First-principles data

Ba$_2$BiIrO$_6$ (Fm-3m); LAK; net magnetic moment μ 0.20 μB/atom
Sn4S5Se3 (P3m1); PBE+D3(BJ); calculated bandgap 0.27 eV; vs observed: SnS1.25Se0.75 (alloy, P-3m1): optical gap = 1.71 eV (300 K, piezoreflectance)